DFT results

| Compound | Symmetry | Case | Theory | Remark | Result | experiment |
|---|---|---|---|---|---|---|
| Ca1 Mg1 P2 Se6 | R3, rhombohedral | 2D form, 3-layer-thick film | vdW-DF-cx | - | m_e* 0.49 m_0 | - |
| Ca2 Cl2 Te1 | P-3m1, trigonal | - | vdW-DF3-opt2 | - | elastic modulus C33 39.07 GPa; elastic modulus C44 31.62 GPa; Poisson's ratio from the Hill-averaged bulk and shear moduli 0.315; isotropic aggregate V_P 4.268 km/s; S-wave velocity of the polycrystalline material 2.220 km/s; Debye temperature from elastic constants 245.2 K | - |
| Ag1 C1 N1 O1 | P21/m, monoclinic | - | rev-vdW-DF2 | - | cell parameter a 3.906 Å; lattice constant b 5.796 Å; lattice constant c 5.781 Å | a = 5.474, b = 6.378, c = 3.417 Å (neutron powder diffraction, on the paper's own axes) |
| In6Ga3BP4As6 | C2 | - | GGA-PBEsol | doubtful: it relaxed to a cell whose proportions differ from the given one's by over 8% | volume per atom 23.7 Å^3/atom | - |
| Al1 Ca6 Mg5(001) surface | Immm, orthorhombic | t_film = 8.2 Å | GGA-PBEsol | - | WF 3.24 eV | - |
| Cu1 Mo4 Nb5 | P4/mmm, tetragonal | - | r²SCAN+SOC | - | N(E) within ~0.4 eV of E_F 0.762 states/eV per atom | - |
| brownmillerite Ba2In2O5 | - | Ge atom occupying an In lattice site (GeIn) (6-fold site), 1 in every 8 substituted | PET-MAD-S 1.6 (machine-learned potential) | - | energy of substitution 0.57 eV | - |
| C1 N2 Ti2 V1(001) surface | I4/mmm, tetragonal | t_film = 12.7 Å | r²SCAN | - | E_surf 1.11 J/m² | - |
| Ag1 Cu5 Ni1 | R3m, rhombohedral | - | r²SCAN+rVV10 | doubtful: it includes the strain energy of another functional's geometry | E_f 0.11 eV/atom | - |
| Au1 Ir2 La3 Mg3(10-10) surface | P-62m, hexagonal | t_film = 13.1 Å | GGA-PBEsol | - | WF 2.60 eV | - |
| Al5 Co2 | P63/mmc, hexagonal | vanadium atom occupying an Al lattice site (next to 6 Al and 6 Co), 1 in every 20 substituted | TM | doubtful: it includes the strain energy of another functional's geometry | energy of substitution 0.61 eV | - |
| Ba1 Pd1 Si2 Sn1 | I4mm, tetragonal | neutral antisite Si on the Sn sublattice (SiSn), periodic cell with 25 atoms | r²SCAN | - | mean radial shift ⟨Δr⟩ of the defect's first neighbours (negative if inward) -0.267 Å; largest host-atom relaxation distance 0.318 Å | - |
| Ca3 Ge1 P6 Sn5 | Cm, monoclinic | - | HSE | doubtful: it includes the strain energy of another functional's geometry | E_f -0.50 eV/atom | - |
| Ga2 O4 V1 | Imma, orthorhombic | Mo atom occupying a vanadium lattice site (Mo_V), 1 in every 4 substituted | r²SCAN | - | N(E) within ~0.4 eV of E_F 0.078 states/eV per atom; net spin magnetisation per cell 0.094 μB; maximum site-projected spin moment 2.273 μB; spin polarization near E_F 36.06 % | - |
| In5 Sn1(10-10) surface | R32, rhombohedral | t_film = 9.9 Å | r²SCAN | doubtful: it includes the strain energy of another functional's geometry | E_surf 0.27 J/m² | - |
| BaCdP2O7 | P-1 | Ca substituting for Ba, 1 in 4 | r²SCAN+D3(BJ)-ATM | - | computed largest gap near E_F 4.533 eV; computed gap between the highest occupied and lowest unoccupied levels 4.533 eV | - |
| ordered Sn0.4Ge0.6S0.4Se0.6(010) surface | Cm, monoclinic | t_film = 5.9 Å | HSEsol | - | IP 4.89 eV | - |
| Al1 Au3 Pd1 | C2/m, monoclinic | - | GGA-PBEsol | without LO-TO splitting | highest phonon wavenumber at q = 0 (without LO–TO splitting) 304 cm^-1 | - |
| Ni2 Ru1 W1(100) surface | I-4m2, tetragonal | t_film = 7.4 Å | HSE03 | doubtful: it includes the strain energy of another functional's geometry | E_surf 3.04 J/m² | - |
| Li2CaI4 | C2/m | (110) surface, 13.0 Å film | LAK | - | E_vac − E_CBM 2.42 eV | - |
| S8 Sn2 Ta1 Ti1 | P2/m, monoclinic | - | r²SCAN+D3(BJ) | doubtful | N(E) within ~0.4 eV of E_F 0.251 states/eV per atom | - |
| SrNi3 | R-3m | - | SevenNet-l3i5 (machine-learned potential) | - | bulk modulus B 90 GPa | - |
| ordered In0.6Ga0.4P0.6Sb0.4(010) surface | Cm, monoclinic | t_film = 8.4 Å | HISS | - | computed band gap E_g 1.85 eV | - |
| Bi6 Ca8 Sr1(0001) surface | R-3, rhombohedral | t_film = 14.5 Å | vdW-DF3-opt1 | - | E_vac − E_CBM 2.69 eV | - |
| Al4 Ga2 P3 Sb3 | Pm, monoclinic | - | HSE | - | computed largest gap near E_F 0.787 eV; computed gap between the highest occupied and lowest unoccupied levels 0.787 eV | - |
| Au1 Ba1 Sn1 | Imm2, orthorhombic | - | OFR2 | doubtful: it includes the strain energy of another functional's geometry | E_f -0.77 eV/atom | - |
| Mg2 Pd9 W1 | P4/mmm, tetragonal | - | r²SCAN+SOC | - | N(E) within ~0.4 eV of E_F 0.631 states/eV per atom | - |
| S1 Se7 Sn3 Zr1 | P1, triclinic | Te atom occupying a Se lattice site (TeSe) (site 1 of 7), 1 in every 14 substituted | HISS | - | computed gap between the highest occupied and lowest unoccupied levels 0.063 eV | - |
| ScTeI | Pmmn | sheet, 1 layer | DFT-LDA | - | m_e* 0.59 m_0 | - |
| ordered WSe0.5Te1.5 | - | Mo atom occupying a W lattice site (MoW) (next to 2 Se and 4 Te) in a sheet, 1 in every 12 substituted | TM | doubtful | E_vac − E_CBM 3.86 eV | - |
| Ni1 O4 W1(001) surface | P21/c, monoclinic | t_film = 5.0 Å | PBEsol+U | - | IP 6.81 eV | - |
| ordered Cd0.6Hg0.4S0.8Te0.2 | Imm2, orthorhombic | - | PET-OMat-S (machine-learned potential) | - | volume per atom 28.3 Å^3/atom | - |